Calculated properties

Li₆O₂ClBr (P4/mmm, #123), biaxially strained by -1% in the (001) plane | DFT-PBEsol (remark: doubtful) | direction-averaged hole mass m_h (harmonic mean) 1.134 m_e
CdSn₂ZnO₄ (Imm2, #44) | r2SCAN+D3(BJ) | direction-averaged hole mass m_h (harmonic mean) 0.623 m_e
sphalerite (zinc sulfide), biaxially strained by +1.2% in the (001) plane | revPBE | direction-averaged hole mass m_h (harmonic mean) 0.377 m_e; vs experiment: unstrained ZnS (zincblende, F-43m): hole mass 0.59 m_e (300 K)
Mg₅STe₄ (R3m, #160) | DFT (LDA) | direction-averaged hole mass m_h (harmonic mean) 0.419 m_e
InScGaAlO₆ (R3, #146) | DFT-PBEsol (remark: doubtful) | direction-averaged hole mass m_h (harmonic mean) 6.475 m_e
GaAlInB₅N₈ (Pm, #6) | GLLB-SC | direction-averaged hole mass m_h (harmonic mean) 1.005 m_e
SnMgSiGeN₄ (Cm, #8), biaxially strained by +2% in the (001) plane | DFT-PBEsol (remark: doubtful) | direction-averaged hole mass m_h (harmonic mean) 0.636 m_e
Hg₃Al₂S₆ (R3, #146) | DFT (r2SCAN) | direction-averaged hole mass m_h (harmonic mean) 0.703 m_e
CdZnV₂S₇ (C2, #5) | DFT-PBEsol | direction-averaged hole mass m_h (harmonic mean) 1.102 m_e
BiTeCl (bismuth tellurochloride) (P6₃mc, #186), uniaxial strain ε = -0.75% along [0001] | rVV10 | direction-averaged hole mass m_h (harmonic mean) 0.636 m_e | ΔE vs. the undeformed cell 0.122 meV atom⁻¹ | uniaxial stress σ (positive in tension) -0.155 GPa
LaY₂AlO₆ (P3m1, #156) | DFT-PBE (remark: doubtful) | direction-averaged hole mass m_h (harmonic mean) 7.912 m_e
C₅HfN₈ (I4̄, #82) | DFT-PBEsol | direction-averaged hole mass m_h (harmonic mean) 2.983 m_e
MgTiS₃ (P4mm, #99) | LDA+U (remark: doubtful) | direction-averaged hole mass m_h (harmonic mean) 0.832 m_e
GeSiO₄ (Cmmm, #65), uniaxial strain ε = +1.6% along [100] | DFT-PBEsol | direction-averaged hole mass m_h (harmonic mean) 1.290 m_e | ΔE vs. the undeformed cell 2.988 meV atom⁻¹ | uniaxial stress σ (positive in tension) 7.335 GPa
Pb₂ZrTiO₆ (PZT 50/50) (P4mm, #99) | DFT-PBEsol | direction-averaged hole mass m_h (harmonic mean) 0.511 m_e
Sc₂AlGaO₆ (R3, #146), (0001) plane strained biaxially by +3.6%, remaining dimensions unchanged | DFT-PBE | direction-averaged hole mass m_h (harmonic mean) 0.943 m_e | ΔE vs. the undeformed cell 36.86 meV atom⁻¹ | average of the two in-plane principal stresses (tension taken as positive) 14.88 GPa
BiSbS₃, two-dimensional (2D) nanosheet | SCAN | direction-averaged hole mass m_h (harmonic mean) 1.239 m_e
Pb4SSe2Te (Cm) | DFT-PBEsol (remark: doubtful) | direction-averaged hole mass m_h (harmonic mean) 0.106 m_e
SrSnBr₄ (P4/nmm, #129) | r2SCAN+rVV10 | direction-averaged hole mass m_h (harmonic mean) 1.000 m_e
MgSn₄S₃Se₂ (Cm, #8) | GLLB-SC | direction-averaged hole mass m_h (harmonic mean) 0.178 m_e
Li₈PtO₆ (R3̄, #148), at 2.5 gigapascals | LAK | direction-averaged hole mass m_h (harmonic mean) 2.617 m_e
hexagonal molybdenum ditelluride, biaxially strained by -1.5% in the (0001) plane | DFT (LDA) | direction-averaged hole mass m_h (harmonic mean) 0.752 m_e
K₂MnS₂ (Ibam, #72), uniaxial strain ε = -0.8% along [100] | DFT-PBEsol | direction-averaged hole mass m_h (harmonic mean) 0.932 m_e | maximum atom-resolved spin moment 4.057 Bohr magnetons | ΔE vs. the undeformed cell 0.181 meV atom⁻¹ | uniaxial stress σ (positive in tension) -0.183 GPa; vs experiment: unstrained K2MnS2 (orthorhombic K2MnS2 type, Ibam): ordered moment 2.279 μB (single crystal, for Mn, 4 K, single-crystal neutron diffraction)
PbSrHf₂O₆ (Amm2, #38) | DFT (r2SCAN) | direction-averaged hole mass m_h (harmonic mean) 1.496 m_e
ScGe₂SbTe₅ (P3m1, #156) | DFT (LDA) (remark: doubtful: the gap is so narrow that the bands may be inverted) | direction-averaged hole mass m_h (harmonic mean) 0.083 m_e
HgClI (P4̄m2, #115) | PBEsol+D3 (remark: doubtful) | direction-averaged hole mass m_h (harmonic mean) 0.551 m_e
ScAlBi2 (R3m) | DFT-PBEsol (remark: doubtful: the gap is so narrow that the bands may be inverted) | direction-averaged hole mass m_h (harmonic mean) 0.221 m_e
Mg₂MnSe₃ (C2/m, #12), biaxially strained by -1% in the (100) plane | DFT-PBEsol | direction-averaged hole mass m_h (harmonic mean) 0.495 m_e | maximum atom-resolved spin moment 4.192 Bohr magnetons | ΔE vs. the undeformed cell 1.752 meV atom⁻¹ | average of the two in-plane principal stresses (tension taken as positive) -1.402 GPa
beta-quartz silica, uniaxial strain ε = -1.2% along [11̄00] | DFT-PBEsol (remark: doubtful) | direction-averaged hole mass m_h (harmonic mean) 2.734 m_e
GaScO3 (R3c) | AM05 | direction-averaged hole mass m_h (harmonic mean) 1.886 m_e
BaCaTi₂O₆ (Pm, #6) | DFT-PBEsol | direction-averaged hole mass m_h (harmonic mean) 1.198 m_e
GeSi₂O₆ (C2, #5) | DFT-PBE (remark: doubtful) | direction-averaged hole mass m_h (harmonic mean) 3.231 m_e